1. TlSbO3 (R-3): DFT (PBEsol) atomic volume 17.8 Å3/atom [measured: TlSbO3 (P6322): volume = 17.40 Å³/atom (diffraction)]
2. HfTaN2 (P-6m2): r2SCAN meta-GGA atomic volume 11.1 Å3/atom